Computed values

formula; space group; case; method; result; experimental value
Hf2 Ni12 P7; P-6; substitutional titanium impurity at the hafnium site (15-fold site), on 1 of 4 sublattice sites; r2SCAN; mean density of states in a window of roughly ±0.4 eV centred on EF 0.461 states/eV per atom; -
Cl6 Cs2 Cu1 Pd1; I4/mmm; substitutional iodine impurity at the chlorine site (next to 1 Cu), on 1 of 24 sublattice sites; r2SCAN+SOC; mean density of states in a window of roughly ±0.4 eV centred on EF 0.279 states/eV per atom; -
Mn2AlB2 MAB phase; Cmmm; -; r2SCAN; "mean density of states in a window of roughly ±0.4 eV centred on EF 0.390 states/eV per atom; spin polarization near the Fermi level 45.18 %; maximum atom-resolved spin moment 0.535 μ_B"; ordered moment = 0.71 μB (for Mn, 1.6 K, neutron powder diffraction)
Ni3 Si2 Zn1; P6/mmm; -; PBEsol; mean density of states in a window of roughly ±0.4 eV centred on EF 0.421 states/eV per atom; -